Compound	Space group	System	Theory	Result	measured
hexagonal VHI	#194	-	AM05	electronic density of states near the Fermi level (within about 0.2 eV) 1.243 states/eV per atom; spin polarisation in the vicinity of the Fermi level 100 %; largest on-site spin moment 2.761 μ_B	-
rhombohedral Zr<sub>2</sub>CSi	#166	at p = 2 GPa	PBE+rVV10L	electronic density of states near the Fermi level (within about 0.2 eV) 0.344 states/eV per atom	-
Hg3NF3	Pm-3m	-	DFT-r2SCAN	electronic density of states near the Fermi level (within about 0.2 eV) 0.095 states/eV per atom	-
B2 AgZn	-	-	DFT-PBE	electronic density of states near the Fermi level (within about 0.2 eV) 0.253 states/eV per atom; average v<sub>F</sub> 14.44 10⁵ m/s	-
monoclinic NbPtSe<sub>4</sub>	#10	-	r²SCAN+rVV10	electronic density of states near the Fermi level (within about 0.2 eV) 0.549 states/eV per atom	-
tetragonal Hf<sub>2</sub>Au	#139	-	DFT (LDA)	electronic density of states near the Fermi level (within about 0.2 eV) 0.364 states/eV per atom; average v<sub>F</sub> 5.077 10⁵ m/s	-
Pb2GeSi	C2/m	-	DFT-r2SCAN	electronic density of states near the Fermi level (within about 0.2 eV) 0.351 states/eV per atom	-
rhombohedral In<sub>4</sub>P<sub>3</sub>As	#166	under biaxial strain of -0.8% in the (10-10) plane	DFT-PBE	electronic density of states near the Fermi level (within about 0.2 eV) 0.528 states/eV per atom; total energy per atom referenced to zero strain 1.012 meV per atom; average in-plane stress (tensile positive) -0.911 GPa	-
monoclinic SnSi<sub>6</sub>C<sub>3</sub>	#8	-	DFT-r2SCAN	electronic density of states near the Fermi level (within about 0.2 eV) 0.194 states/eV per atom	-
Pt2AuAg	P2/m	+1.5% biaxial strain in the (001) plane, other dimensions held	DFT-PBEsol	electronic density of states near the Fermi level (within about 0.2 eV) 0.528 states/eV per atom; total energy per atom referenced to zero strain 10.53 meV per atom; average in-plane stress (tensile positive) 6.832 GPa	-
orthorhombic TaTiO<sub>4</sub>	#65	ε<sub>biax</sub> = +1.5% in the (100) plane, all other strains zero	WC	electronic density of states near the Fermi level (within about 0.2 eV) 0.541 states/eV per atom; spin polarisation in the vicinity of the Fermi level 60.30 %; largest on-site spin moment 0.535 μ_B	-
rhombohedral Ti<sub>2</sub>CAl	#166	at p = 2 GPa	LDA (VWN)	electronic density of states near the Fermi level (within about 0.2 eV) 0.381 states/eV per atom; average v<sub>F</sub> 3.691 10⁵ m/s	-
In2CdO4	I4/mmm	at 4 GPa	DFT-PBEsol	electronic density of states near the Fermi level (within about 0.2 eV) 0.084 states/eV per atom	-
cubic ZrCo<sub>2</sub>	#227	ε<sub>biax</sub> = +1.5% in the (001) plane, all other strains zero	DFT (LDA)	electronic density of states near the Fermi level (within about 0.2 eV) 1.297 states/eV per atom	-
bct Sn	#139	-	DFT-PBEsol	electronic density of states near the Fermi level (within about 0.2 eV) 0.537 states/eV per atom; average v<sub>F</sub> 14.97 10⁵ m/s; arithmetic mean of the Voigt and Reuss shear moduli 14.57 GPa; Hill-averaged Young's modulus 40.20 GPa; elastic tensor component C<sub>11</sub> 62.45 GPa; elastic tensor component C<sub>12</sub> 47.91 GPa	Sn (I41/amd): shear modulus = 18 GPa, Young's modulus = 53.94 GPa (polycrystal, 298 K)
hexagonal CoAs	#194	-	SCAN	electronic density of states near the Fermi level (within about 0.2 eV) 0.619 states/eV per atom	-